First-principles data

Compound & observed & Theory & Volume [Å³/atom] \\
\hline
monoclinic yttria & Y2O3 (Ia-3): volume = 14.90 Å³/atom (295 K, diffraction) & r²SCAN & 13.8 \\